Computed values

PBE gives MgCo$_{16}$Al$_{12}$ (I$\bar{4}$3m) a formation energy of -0.21 eV per atom.
PET-MAD-S 1.6 (machine-learned potential) gives tungsten trisulphide (WS$_{3}$) (P4/nmm) an elastic constant C44 of 9.33 GPa.
PBEsol gives Al$_{3}$NO$_{3}$ (R$\bar{3}$m) (uniaxial strain ε = +2% along [0001]) a lattice constant a of 5.611 Å, a lattice constant c of 14.28 Å, a density of 3.658 g/cm³, a mean distance to the nearest neighbour of 1.864 Å, a shortest distance from Al to its first shell of neighbours of 1.842 Å and a longest distance from Al to its first shell of neighbours of 1.986 Å. Experimentally, unstrained Al3NO3 (cubic, Fd-3m) has a density of 3.78 g/cm³ (calculated from lattice parameter).
PBEsol gives Sr$_{2}$FeVO$_{6}$ (P4/mmm) a magnetic moment of 0.30 μB per atom.
PBE gives Fe$_{2}$SeTe (P3m1) a density of states within about 0.2 eV of the Fermi level of 1.326 states/eV per atom, a mean Fermi velocity of 1.170 10⁵ m/s and a largest spin moment on one atom of 2.778 μB.
PET-MAD-S 1.6 (machine-learned potential) predicts that TlInSSe (P4/mmm) ((100) biaxial strain, ε = +2.4%) has an energy relative to the unstrained cell of 6.654 meV/atom and a mean in-plane stress, positive in tension of 1.750 GPa.
MACE-MPA-0 (machine-learned potential) predicts that Zn$_{4}$SeTe$_{3}$ (P$\bar{4}$m2) has a volume of 28.3 Å³ per atom.
PBEsol predicts that Mo2Co2NiSi4 (P3m1) (+3% biaxial strain in the (0001) plane) has a volume of 13.8 Å³ per atom.
PBE predicts that Sn3SiGe4 (P3m1) (+0.5% biaxial strain in the (0001) plane) has a density of states within about 0.2 eV of the Fermi level of 0.079 states/eV per atom, an energy relative to the unstrained cell of 0.429 meV/atom and a mean in-plane stress, positive in tension of 0.595 GPa.
WC predicts that Au$_{2}$AlSn (P$\bar{6}$m2) has a density of states within about 0.2 eV of the Fermi level of 0.283 states/eV per atom and a mean Fermi velocity of 10.76 10⁵ m/s.
LDA predicts that disodium oxide (Na$_{2}$O) (Pnma) (uniaxial strain ε = +3% along [100]) (remark: doubtful) has a hole mass (harmonic mean over directions) of 0.987 m_e.
r2SCAN gives Zr$_{2}$WMoN$_{4}$ (Cm) (ε$_{biax}$ = +1% in the (001) plane, all other strains zero) a mean distance to the nearest neighbour of 2.217 Å, a shortest distance from Zr to its first shell of neighbours of 2.250 Å and a longest distance from Zr to its first shell of neighbours of 2.349 Å.
r2SCAN+rVV10 gives Hf$_{6}$AlSiC$_{4}$ (P$\bar{6}$m2) (remark: doubtful: it includes the strain energy of another functional's geometry) a formation energy of -0.99 eV per atom.
PBE gives Ni (Fm-3m) (-1.5% biaxial strain in the (001) plane) a volume of 10.7 Å³ per atom. In the lab, unstrained Ni (Fm-3m) shows a volume of 10.94 Å³/atom (diffraction).
MACE-MPA-0 (machine-learned potential) predicts that Ba$_{2}$OsGaO$_{6}$ (Fm$\bar{3}$m) (remark: not the ground state) has a shear modulus (Hill average) of 63.57 GPa, a Young's modulus (Hill average) of 164.6 GPa, an elastic constant C11 of 190.2 GPa, an elastic constant C12 of 104.8 GPa, an elastic constant C44 of 83.04 GPa and a Poisson's ratio (Hill average) of 0.294.
PBEsol gives GeSiO$_{4}$ (Cmmm) ((001) biaxial strain, ε = +2%) a static dielectric constant of 14.1.
PBEsol predicts that silicon dioxide (SiO$_{2}$) (P6$_{2}$22) ((10$\bar{1}$0) biaxial strain, ε = +1.2%) has an energy relative to the unstrained cell of 2.414 meV/atom and a mean in-plane stress, positive in tension of 2.471 GPa.
r2SCAN+rVV10 gives SnReSe4 (P-6m2) a density of states within about 0.2 eV of the Fermi level of 0.453 states/eV per atom.
PBE gives PbCd$_{2}$Se$_{3}$ (P$\bar{3}$m1) a lowest optical phonon at the zone centre (negative if imaginary) of 32.12 cm⁻¹.
rev-vdW-DF2 predicts that Ga2SbI (P-6m2) has a volume of 34.4 Å³ per atom.
rVV10 gives AlInAs$_{2}$ (P$\bar{3}$m1) (at a pressure of 2 GPa) a change in volume of -4.615 %.
PBE predicts that WRu2Al (Fm-3m) (on the lattice of NbRu2Al) has a mean distance to the nearest neighbour of 2.677 Å and a mean distance from the W site to its 8 nearest neighbours of 2.677 Å.
rev-vdW-DF2 gives boron nitride (BN) (Fmm2) (uniaxial strain ε = -2% along [010]) (remark: without LO-TO splitting) a highest zone-center phonon of 1342 cm⁻¹. In experiments on unstrained BN (hexagonal, AA' stacking, P63/mmc), the highest zone-centre phonon is 1366 cm⁻¹ (Raman spectroscopy).
PBEsol gives Ba2TiMoO6 (#123) (-3.6% uniaxial strain along [110]) a lattice constant a of 3.938 Å, a lattice constant c of 8.140 Å, a density of 6.774 g/cm³, a mean distance to the nearest neighbour of 2.129 Å, a shortest distance from Ti to its first shell of neighbours of 1.969 Å and a longest distance from Ti to its first shell of neighbours of 2.017 Å.